First-principles data

M06-2X predicts that α-Zr<sub>2</sub>N<sub>2</sub>S (-1.6% strain applied along the [0001] axis) has a theoretical E<sub>g</sub>^dir of 5.218 eV.
DFT-r2SCAN gives Ga<sub>4</sub>N<sub>2</sub>PAs (Pmm2, #25) a minimum optical phonon frequency ω<sub>min</sub> at the Γ point (imaginary modes negative) of 90.29 1/cm.
SCAN+rVV10 predicts that In<sub>4</sub>P<sub>3</sub>As (R-3m, #166) has a volume per atom of 21.0 A^3/atom.
PET-OMat-S (machine-learned potential) gives IrSiGe (Pmn21) a volume per atom of 16.6 A^3/atom.
DFT-r2SCAN predicts that SrZrPt2Zn2 (P-3m1) has a cell parameter a of 4.387 Å, a length of lattice vector c of 7.455 Å, a ρ of 9.351 g/cm³ and a mean distance to the closest neighbouring atom of 2.734 Å.
HSE06+D3(BJ) predicts that rhombohedral Bi<sub>2</sub>Te<sub>3</sub> (+3% strain along the [11-20] axis, no transverse cell relaxation) has a minimum optical phonon frequency ω<sub>min</sub> at the Γ point (imaginary modes negative) of 40.32 1/cm.
DFT-HSE06 gives L10-ordered IrMn (+2.25% strain applied along the [001] axis) a volume per atom of 14.6 A^3/atom. As measured, unstrained IrMn (P4/mmm) has a volume of 13.53 Å³/atom (diffraction).
DFT-HSE06 gives tetragonal Mo<sub>2</sub>N a minimum optical phonon frequency ω<sub>min</sub> at the Γ point (imaginary modes negative) of 46.27 1/cm.